First-principles data

[rVV10] hexagonal CdSnTe₂ (P6̄m2): cell volume per atom = 41.2 Å³/atom
[MACE-MPA-0 (machine-learned potential)] trigonal GaSc₂N₃ (P3m1): cell volume per atom = 13.5 Å³/atom
[SevenNet-l3i5 (machine-learned potential)] orthorhombic Ba₂SrTi₃O₉ (Cmmm), under biaxial strain of +1.5% in the (001) plane: cell volume per atom = 13.1 Å³/atom
[PBE] monoclinic WTi₂SnS₈ (C2/m), under uniaxial strain of -2% in the [001] direction: cell volume per atom = 21.1 Å³/atom
[MACE-MPA-0 (machine-learned potential)] Y2GaSn2As (Amm2), -0.8% uniaxial strain along [100]: cell volume per atom = 23.8 Å³/atom
[PBEsol] CrNbCSi (R3m), -2.4% biaxial strain in the (0001) plane: cell volume per atom = 11.9 Å³/atom
[PBE] tetragonal RbYCr₂O₆ (P4/mmm): cell volume per atom = 11.3 Å³/atom
[PBEsol] rhombohedral Sn₂GeSi (R3m), under biaxial strain of +3.6% in the (0001) plane: cell volume per atom = 29.7 Å³/atom
[PBEsol] monoclinic InAg₇O₄ (C2/m), under biaxial strain of +1.5% in the (001) plane: cell volume per atom = 17.7 Å³/atom
[LDA] tetragonal CuS (P4₂/mmc), external pressure of 5 GPa: cell volume per atom = 16.2 Å³/atom; vs experiment: CuS (P63/mmc) at ambient pressure: volume 16.82 Å³/atom (55 K, diffraction)
[PBE] orthorhombic Al₂O₃ (Pnnm), external pressure of 8 GPa: cell volume per atom = 11.4 Å³/atom; vs experiment: Al2O3 (R-3c) at ambient pressure: volume 8.47 Å³/atom (diffraction)
[MACE-MPA-0 (machine-learned potential)] cubic Pt₂AlO₄ (Fd3̄m): cell volume per atom = 12.2 Å³/atom
[PBE] hexagonal Be₂LaN₂Cl (P6̄m2): cell volume per atom = 12.9 Å³/atom
[PET-OMAD-S (machine-learned potential)] PdCuNiSn (F-43m): cell volume per atom = 14.1 Å³/atom
[PET-MAD-S 1.6 (machine-learned potential)] rhombohedral Ta₂Nb₂MoC₅ (R3̄m), under biaxial strain of +3% in the (0001) plane: cell volume per atom = 11.4 Å³/atom
[LDA] 4H-SiC: cell volume per atom = 10.1 Å³/atom; vs experiment: SiC (24-layer polytype, R3m): volume 10.37 Å³/atom (diffraction)